orthorhombic CoSi3Zr [Cmmm, orthorhombic] by PBEsol -> lowest optical-branch frequency at the BZ center (negative for an imaginary mode) 98.89 cm-1
tetragonal In3Mn4W [P4/mmm, tetragonal] by MACE-MPA-0 (machine-learned potential) -> bulk modulus B_0 88 GPa
tetragonal Cr2Ga [I4/mcm, tetragonal] by PBEsol+DMFT -> largest lasting magnetic moment of any d shell in the paramagnetic regime 0.443 μB, largest instantaneous d-shell magnetic moment 2.046 μB, mass enhancement factor 1.484
MnSn2O2Cl2 [C2/m], spins parallel by B3LYP -> net spin moment 0.7 μB per atom
rocksalt mercury(II) selenide, input structure in space group I4/mmm by PET-OMat-S (machine-learned potential) -> V/N 25 Å³/atom; vs measured: HgSe (F-43m): volume = 28.07 Å³/atom (diffraction)
cubic S8Sr6Ta [Fm-3m, cubic] by r2SCAN -> V/N 28 Å³/atom
trigonal Hf2Sn3Te10 [P-3m1, trigonal], ε_biax = +2% in the (0001) plane by LDA -> electronic DOS in a window of about ±0.4 eV centered on the Fermi energy 0.430 states/eV per atom
cubic Mo7Ru [Im-3m, cubic], lattice fixed to that of V7Ru by HISS -> calculated electronic band gap 0.0 eV
trigonal PtS4Sn [P3m1, trigonal], ε_biax = -3% in the (0001) plane by rev-vdW-DF2 -> lattice parameter a 3.513 Å, length of lattice vector c 11.53 Å, mass density 5.960 g/cm³, mean NN distance 2.468 Å, d_min(Pt–first shell) 2.389 Å, maximum distance from Pt to its first-shell neighbors 2.392 Å
monoclinic PPd8Zn2 [C2/m, monoclinic] by BEEF-vdW -> electronic DOS in a window of about ±0.4 eV centered on the Fermi energy 0.440 states/eV per atom
Mn2CrGeS6 [R3], +1.5% uniaxial strain along [0001] by SOGGA11 -> electronic DOS in a window of about ±0.2 eV centered on the Fermi energy 0.471 states/eV per atom, spin polarisation near the Fermi level -90.72 %, largest atomic spin magnetic moment 2.441 μB
tetragonal Fe2HfPd9 [P4/mmm, tetragonal], ε_biax = +2% in the (110) plane by HSE12s -> net spin moment 0.8 μB per atom
trigonal ErO8Rb3V2 [P-3m1, trigonal], ε_biax = +1.2% in the (11-20) plane by PBEsol (remark: not the ground state) -> largest atomic spin magnetic moment 2.878 μB, strain energy per atom 0.950 meV/atom, average in-plane normal stress (+ tensile, − compressive) 1.020 GPa
hexagonal Ag2Nb3 [P63/mmc, hexagonal] by LDA -> electronic DOS in a window of about ±0.2 eV centered on the Fermi energy 0.867 states/eV per atom
orthorhombic MgSe3TeZn3 [Amm2, orthorhombic] by PBEsol -> lattice parameter a 4.116 Å, unit cell dimension b 8.244 Å, length of lattice vector c 11.66 Å, mass density 4.912 g/cm³, mean NN distance 2.476 Å
monoclinic C4OS5 [Pc, monoclinic], under 4 GPa by r2SCAN+D4 -> hole effective mass m_h* harmonically averaged over directions 1.426 m_e
Nb6MoRu [Fmmm] by MS-PBEl -> electronic DOS in a window of about ±0.4 eV centered on the Fermi energy 0.714 states/eV per atom
Ca6In2O [Fm-3m], +2% biaxial strain in the (110) plane, other dimensions held by HSE06 -> calculated electronic band gap 0.0 eV
monoclinic Al3Ga3N7Sc [Cm, monoclinic], -3% uniaxial strain parallel to [010] by MACE-MPA-0 (machine-learned potential) -> strain energy per atom 8.318 meV/atom, longitudinal stress in uniaxial tension (+) or compression (−) -7.825 GPa
triclinic As3B4GaPSb [P1, triclinic], (100) plane strained biaxially by +2%, remaining dimensions unchanged by HSE06 -> calculated electronic band gap 1.5 eV
trigonal S4Se4TiZr3 [P3m1, trigonal], -1% uniaxial strain parallel to [1-100] by rev-vdW-DF2 -> calculated electronic band gap 0.0 eV
hexagonal CScTeY [P63mc, hexagonal] by OFR2 -> V/N 20 Å³/atom
cubic manganese monogermanide (MnGe) [P213, cubic] by r2SCAN (remark: doubtful) -> V/N 14 Å³/atom
tetragonal NiP3Rh4Sr2 [P-4m2, tetragonal], ε_biax = +1% in the (100) plane by PBEsol -> V/N 16 Å³/atom